First-principles data

## LiBiF<sub>4</sub> (lithium bismuth fluoride) in I4<sub>1</sub>/amd, tetragonal
DFT (PBEsol) results
remark: without LO-TO splitting
ω<sub>max</sub>(Γ): 445 cm⁻¹

## stannous oxide in P2<sub>1</sub>3, cubic
DFT-LDA results
volume per atom: 17.1 Å³/atom
experimental value: SnO (P4/nmm): volume = 18.13 Å³/atom (296 K, diffraction)

## W<sub>2</sub>TiMoSe<sub>8</sub> (tungsten titanium molybdenum selenide) in Pmm2, orthorhombic
MS-B86bl results
density of states N(E) averaged over approximately E<sub>F</sub> ± 0.4 eV: 0.320 states/eV per atom

## BZO in I4/mcm, tetragonal
DSH results
calculated direct band gap: 6.014 eV
experimental value: BaZrO3 (cubic perovskite, Pm-3m): smallest direct gap = 5.3 eV (Gamma-Gamma)

## intermetallic WMoRuNi in Pmm2, orthorhombic
PBEsol+DMFT results
maximum long-time d-shell magnetic moment in the paramagnetic phase: 0.114 μB
instantaneous d-shell moment (maximum over sites): 1.770 μB
effective mass enhancement: 1.171

## intermetallic Rh<sub>2</sub>NiIn<sub>4</sub> in I4/mmm, tetragonal
hybrid DFT (HSE06) results
calculated bandgap energy: 0.00 eV

## S2 Se2 Ti1 W1 in P-3m1, trigonal, P = 6 GPa
rev-vdW-DF2 results
volume per atom: 17.8 Å³/atom

## Lu4 N2 O3 in C2/m, monoclinic
DFT (PBEsol) results
lowest optical phonon frequency at Γ (imaginary shown as negative): 70.94 cm⁻¹
direction-averaged optical dielectric constant: 5.663
Tr(κ<sub>L</sub>)/3 at 300 K: 7.619 W m-1 K-1
average lattice thermal conductivity of the isotopically pure crystal at 300 K: 7.622 W m-1 K-1
n<sub>∞</sub> (orientational average): 2.380

## S2 Sb1 in C2/m, monoclinic, (001) plane strained biaxially by -1%
PET-MAD-S 1.6+D3(BJ) (machine-learned potential) results
remark: without LO-TO splitting
ω<sub>max</sub>(Γ): 491 cm⁻¹

## NiAs-type aluminum arsenide in P6<sub>3</sub>/mmc, hexagonal, (0001) plane strained biaxially by -2.4%
GFN1-xTB (tight binding) results
remark: doubtful: it relaxed to a cell whose proportions differ from the given one's by over 8%
lowest optical phonon frequency at Γ (imaginary shown as negative): 110.8 cm⁻¹

## moissanite-6H (silicon carbide), (11-20) plane strained biaxially by +3%, remaining dimensions unchanged
DFT (PBEsol) results
calculated direct band gap: 2.886 eV
experimental value: unstrained SiC (3C, F-43m): smallest direct gap = 5.8 eV (X5v-X1c critical point transition, assigned with band calculation, reflectivity)

## Hf2CO in P4/nmm
hybrid DFT (HSE06) results
E<sub>f</sub>: -1.63 eV per atom

## intermetallic Ni<sub>2</sub>Ag<sub>5</sub> in C2/m, monoclinic
PET-OMat-S (machine-learned potential) results
lowest optical phonon frequency at Γ (imaginary shown as negative): 73.80 cm⁻¹

## Ti<sub>2</sub>NiH<sub>2</sub> (titanium nickel hydride) in I4/mmm, tetragonal
r2SCAN+SOC results
density of states N(E) averaged over approximately E<sub>F</sub> ± 0.2 eV: 0.881 states/eV per atom

## RbScO<sub>2</sub> (rubidium scandium oxide) in P6<sub>3</sub>/mmc, hexagonal, +1% [1-100] uniaxial strain
PET-OMAD-S (machine-learned potential) results
remark: without LO-TO splitting
ω<sub>max</sub>(Γ): 590 cm⁻¹

## Zn4N in Pm-3m
DFT (PBEsol) results
density of states N(E) averaged over approximately E<sub>F</sub> ± 0.4 eV: 0.328 states/eV per atom
highest Γ-point phonon frequency of the simulation cell: 424.6 cm⁻¹

## MgAg<sub>2</sub>SnS<sub>4</sub> (magnesium silver tin sulfide) in I-4, tetragonal
DFT-LDA results
volume per atom: 22.4 Å³/atom

## intermetallic Ca<sub>2</sub>Ni<sub>3</sub>Au in R-3m, rhombohedral
DFT (PBEsol) results
lowest optical phonon frequency at Γ (imaginary shown as negative): 111.8 cm⁻¹

## KNaZn<sub>2</sub>As<sub>2</sub> (potassium sodium zinc arsenide) in P-3m1, trigonal
DFT (PBEsol) results
remark: without LO-TO splitting
ω<sub>max</sub>(Γ): 251 cm⁻¹

## ordered In<sub>0.5</sub>Ga<sub>0.5</sub>Se in R3m, rhombohedral
DFT-LDA results
electron effective mass m*: 0.07 mₑ

## Mg<sub>2</sub>Al<sub>3</sub>GaO<sub>8</sub> (magnesium aluminum gallium oxide) in R-3m, rhombohedral
MACE-MPA-0+D3(BJ) (machine-learned potential) results
S-wave velocity of the polycrystalline material: 4.825 km/s
θ<sub>D</sub> from elastic constants: 749.8 K

## intermetallic Ti<sub>6</sub>Nb<sub>2</sub>VZn<sub>3</sub> in Cmmm, orthorhombic, (001) plane strained biaxially by +2.4%
PET-OMat-S (machine-learned potential) results
remark: without LO-TO splitting
ω<sub>max</sub>(Γ): 235 cm⁻¹

## SrGaAlTe4 in P4/nbm
MS1 results
volume per atom: 33.9 Å³/atom

## intermetallic AgAl<sub>7</sub> in P4/mmm, tetragonal
hybrid DFT (HSE06) results
bulk modulus B<sub>0</sub>: 83 GPa